Calculated properties

We ran r2SCAN on nickel(III) oxide (space group C2/m, #12) and found that its magnetization M is 0.00 Bohr magnetons per atom.

When Rb$_4$CsF$_5$ (space group C2/m, #12) is calculated with r2SCAN, the magnetization M is 0.00 Bohr magnetons per atom.

We ran HSE06 on Cs$_2$GeSi (space group C2, #5) and found that its computed E$_g$^dir is 1.96 eV.

When ZnHfO3 (space group R3c) is calculated with HSE06, the computed E$_g$^dir is 5.38 eV.

When MnIr3C (space group R3m) is calculated with PBE, the mean atomic volume is 12.9 Å3/atom.

When lithium bromide (space group R-3, #148) is calculated with PBE, the mean atomic volume is 35.3 Å3/atom. In the lab, LiBr (Fm-3m) shows a volume of 20.81 Å³/atom (diffraction).

When TcAcNaO$_4$ (space group Aem2, #39) is calculated with r2SCAN, the heat of formation is -2.45 eV atom⁻¹.

When AuKTe (space group R32, #155) is calculated with r2SCAN, the heat of formation is -0.75 eV atom⁻¹.

We ran PBE on Nb$_3$ZrO$_6$ (space group R-3, #148) and found that its heat of formation is -2.63 eV atom⁻¹.

We ran HSE06 on Ni$_3$Na$_2$Se$_4$ (space group Immm, #71) and found that its computed E$_g$ is 1.02 eV.

When ZnCo$_3$ (space group P6$_3$/mmc, #194) is calculated with r2SCAN, the heat of formation is 0.05 eV atom⁻¹.

When Hg3Te2I2 (space group R32) is calculated with G0W0 with spin-orbit coupling, the computed E$_g$ is 2.50 eV. Measurements on Hg3Te2I2 (C2/c) find a band gap of 1.93 eV (direct).

When Ni-lizardite (nickel silicate hydroxide) (transition: Curie) is calculated with r²SCAN+rVV10 fit to orders, Monte Carlo, the T$_C$ (energy-mapping method) is 12 K.

When tavorite-type basic ferric sulfate (space group C2/c, #15) is calculated with r²SCAN+U, the magnetization M is 0.00 Bohr magnetons per atom.

When Tc6N (space group P-31m) is calculated with r2SCAN, the calculated density is 10.93 g/cm3, the energy relative to competing phases is 64 meV/atom, the cohesion energy is 6.10 eV atom⁻¹ and the electronic density of states at the Fermi level N(E$_F$) is 0.59 per eV per atom.

When CsGaI4 (space group Pnma) is calculated with HSEsol, the heat of formation is -1.01 eV atom⁻¹.

We ran HSE06 on Li8ZrO6 (space group R-3) and found that its computed E$_g$^dir is 6.89 eV.

We ran LDA on PbPt$_4$Rb (space group Cmmm, #65) and found that its computed E$_g$ is 0.00 eV.

We ran HSE06 on HfGeF$_8$ (space group P4$_2$/m, #84) and found that its computed E$_g$ is 8.68 eV.

We ran r2SCAN on HfMnSb2 (space group P-3m1) and found that its calculated density is 8.45 g/cm3, its energy relative to competing phases is -13 meV/atom, its cohesion energy is 4.11 eV atom⁻¹ and its electronic density of states at the Fermi level N(E$_F$) is 0.38 per eV per atom.

We ran r2SCAN on Na5Cr2Nb3O10 (space group P-6m2) and found that its computed E$_g$^dir is 1.43 eV.

When InPtSc (space group P-62m, #189) is calculated with r2SCAN, the bulk modulus B$_0$ is 120 GPa.

When AlBe$_2$CuSe$_4$ (space group I-42m, #121) is calculated with r2SCAN, the computed E$_g$ is 2.37 eV.

We ran r2SCAN on SrCo2B2 (space group I4/mmm) and found that its mean atomic volume is 13.6 Å3/atom.